w-indium nitride, +2.4% uniaxial strain along [0001] / WC / strain energy 4.372 meV/atom / applied uniaxial stress (σ > 0 for tension) 3.832 GPa
Sn2TiS6, ultrathin sheet, -0.75% biaxial strain in its plane / PBEsol / E_vac − E_VBM 6.31 eV
In2AsSb (space group P-4m2, #115), at 3 GPa / SevenNet-l3i5 (machine-learned potential) (remark: without LO-TO splitting) / ω_max(Γ) 197 1/cm
Cu7AgO4 (space group C2/m, #12), +1.5% biaxial strain in the (001) plane / PET-OMat-S (machine-learned potential) / volume per atom 13.8 Å3/atom
Sr2PdO3 (space group Immm), -1% uniaxial strain along [001] / PBEsol / volume per atom 14.7 Å3/atom; vs experimental value: unstrained Sr2PdO3 (Immm): volume = 15.10 Å³/atom (diffraction)
IrCo3Si4 (space group R3, #146) / PBEsol / formation energy per atom -0.70 eV atom⁻¹
Al3GaO6 (space group R3, #146), +1.2% biaxial strain in the (0001) plane / SevenNet-l3i5 (machine-learned potential) / volume per atom 9.2 Å3/atom
CrTl2KF6 (space group Fm-3m, #225) / PBE+U / volume per atom 18.2 Å3/atom
HfZrO4 (HZO) (space group Pc, #7) / rVV10 / CBM effective mass 1.53 m_0
Pb2AlNbO6 (space group P4/mmm) / PBE (remark: doubtful) / CBM effective mass 0.43 m_0
Ti4GeCSn2 (space group Pm, #6) / PBEsol / softest optical mode frequency at q = 0 (negative if unstable) 65.61 1/cm
Cd3Se2Te (space group P63mc, #186) / PBE0@PBE / calculated E_g (direct) 1.535 eV
maricite-type sodium manganese phosphate, -1% biaxial strain in the (100) plane / PBEsol (remark: not the ground state) / maximum atom-resolved spin moment 4.076 μB / strain energy 0.969 meV/atom / ⟨σ_∥⟩ (tension positive) -1.319 GPa
ZnCd3S4 (space group P3m1, #156) / rev-vdW-DF2 / volume per atom 24.4 Å3/atom
MoW (space group R-3m, #166), at 3 GPa / SevenNet-l3i5 (machine-learned potential) (remark: doubtful: it relaxed to a cell whose proportions differ from the given one's by over 8%) / softest optical mode frequency at q = 0 (negative if unstable) 58.60 1/cm
Ni2RuSi6 (space group P-3m1, #164) / PET-OMat-S (machine-learned potential) / volume per atom 14.0 Å3/atom